Simulation summary

We ran DFT-HSE06 on Zn$_{2}$(SeO$_{3}$)F$_{2}$ (Pnma) and found that its a-axis lattice thermal conductivity at 300 K (BTE, HSE06) is 2.32 W/m-K, its BTE-calculated LTC along the b axis at 300 K using HSE06 is 3.46 W/m-K, its BTE-predicted c-direction phonon thermal conductivity κ$_{ph}$ at 300 K in HSE06 is 2.28 W/m-K, its phonon MFP at 50% of cumulative κ$_{L}$ at 300 K from the HSE06 Boltzmann transport equation is 17.4 nm, its mean phonon thermal conductivity κ$_{ph}$ at 300 K for isotopically pure material (Boltzmann transport, HSE06) is 2.71 W/m-K and its proportion of heat-carrying phonon scattering due to 4-phonon interactions at 300 K (Peierls-Boltzmann equation, HSE06 hybrid functional) is 6.4 %.
We ran r2SCAN+DMFT at 600 K with a fixed double counting on CoNiCu$_{2}$ (P$\bar{6}$m2) (double counting: fixed, bands: r2scan, kelvin: 600) and found that its relative change in resistivity for a tenfold reduction in the assumed scattering rate is 49 %.
When Na$_{5}$Cu$_{3}$Ti$_{4}$O$_{12}$ (C2/m) is calculated with r2SCANh, the high-frequency dielectric constant is 4.76, the min ω$_{opt}$(Γ) is 61 cm-1, the maximum zone-center phonon frequency with LO-TO splitting is 788 cm-1, the zero-frequency birefringence is 2.18 and the frequency of the softest polar mode is 114 cm-1.
We ran DFT-HSE06 on ThOS (P4/nmm) and found that its calculated VBM–CBM gap is 1.99 eV. When it is measured, the band gap is 2.22 eV (single crystal, single-crystal optical absorption).
We ran DFT-r2SCAN on CuMoO$_{2}$ (R$\bar{3}$m) and found that its enthalpy of formation is -1.31 eV atom⁻¹.
When Zn$_{3}$Be$_{11}$S$_{13}$ (P1) is calculated with DFT-r2SCAN, the B$_{0}$ is 77 GPa.
When Y3Cu3O8 (P21) is calculated with r2SCAN+U, the calculated E$_{g}$^dir is 0.76 eV.
We ran DFT-r2SCAN on FeCo$_{7}$ (Fm$\bar{3}$m) and found that its magnetization M is 1.94 μ_B/atom.
When Ag$_{3}$PTe$_{4}$ (Pmn2$_{1}$) is calculated with r2SCAN+rVV10, the magnetization M is 0.00 μ_B/atom.
When NiGeO$_{3}$ (R$\bar{3}$) (temperature: 300, grain: 20) is calculated with Boltzmann equation in r2SCAN+U (remark: without scattering by spins), the average lattice thermal conductivity at 300 K from the Boltzmann transport equation with r2SCAN+U is 18.06 W/m-K, the lowest directional κ$_{L}$ at 300 K (r2SCAN+U, phonon BTE) is 16.44 W/m-K, the ratio of κ$_{ph}$ along the most conductive direction to that along the least conductive (300 K, Boltzmann equation, r²SCAN+U) is 1.15 and the average lattice thermal conductivity at 300 K for a grain size of 20 nm (r2SCAN+U) is 5.6 W/m-K.
We ran r2SCAN+D4 on Th$_{2}$Te$_{5}$ (Cmcm) and found that its B$_{0}$ is 42 GPa.
We ran DFT-r2SCAN on Ti$_{2}$FeRu (Fm$\bar{3}$m) and found that its enthalpy of formation is -0.51 eV atom⁻¹.
When ZnSc$_{8}$Hf$_{6}$N$_{15}$ (C2/m) is calculated with DFT-PBEsol, the ρ is 8.45 g cm⁻³, the energy above the convex hull of competing phases is 21 meV atom⁻¹ and the DOS at the Fermi level is 0.18 per eV per atom.
When RbAlTe2 (I4/mcm) is calculated with DFT-HSE06, the calculated E$_{g}$^dir is 2.72 eV.
When Ta$_{3}$SeS$_{8}$(103) (P2$_{1}$/m) is calculated with r2SCAN+D3, the work function is 5.22 eV.
We ran DFT-HSE06 on CsDySb$_{2}$Se$_{5}$ (Pnma) (remark: 4f levels left out) and found that its calculated E$_{g}$^dir is 1.52 eV.
We ran strained cells' stresses (r2SCAN+rVV10) on Ba$_{2}$CeThAs$_{4}$ (Imma) (temperature: 600, bands: hse06, carriers: holes, doping: 19) and found that its longitudinal elastic constant supplied to AMSET is 108 GPa.
We ran r2SCAN+rVV10, for the best-conducting or the mean polarisation on LiMg$_{8}$Cu$_{8}$Sn$_{4}$Ge$_{4}$ (F$\bar{4}$3m) and found that its lowest plasmon resonance energy (max-conductivity or avg. polarization) is 2.02 eV.
When GeB4O8 (C2) is calculated with DFT-r2SCAN, the magnetization M is 0.00 μ_B/atom.
We ran HSEsol on Ag3Sn3Ge2P6 (I-43m) and found that its calculated VBM–CBM gap is 1.32 eV.
When orthorhombic perovskite SrZrO$_{3}$ (Pnma) is calculated with DFT-HSE06, the calculated VBM–CBM gap is 5.31 eV.
We ran r2SCAN+rVV10 on InAlP2 (P-4m2) and found that its calculated E$_{g}$^dir is 1.76 eV. Experiment gives In0.5Al0.5P (zincblende random alloy, F-43m) a smallest direct gap of 2.6 eV (film, low-temperature optical absorption).
We ran r2SCAN+U on CaV$_{3}$O$_{8}$ (P2$_{1}$/m) and found that its volume is 12.6 Å³ per atom.
When Ca$_{3}$Sc$_{2}$S$_{5}$ (R$\bar{3}$m) is calculated with r2SCAN+rVV10, the enthalpy of formation is -2.32 eV atom⁻¹.